Q: What does r²SCAN+rVV10 give for KAlF4 (I-4m2)?
A: The volume is 14.8 Å3/atom.
Experiment gives KAlF4 (P4/mbm) a volume of 13.05 Å³/atom (diffraction).